First-principles data

crystal & space group & measured & theory & result \\
\hline
NbTa$_2$Ge$_3$Si$_3$ & C2 & - & DFT (PBE) & average DOS within approximately ±0.2 eV of the Fermi level 0.370 states/eV per atom \\
Pt2HgSe3 & P-3m1 & a = 7.348, c = 5.295 Å (powder X-ray diffraction) & DFT (r2SCAN) & a-axis length 7.433 Å; unit-cell parameter c 5.396 Å \\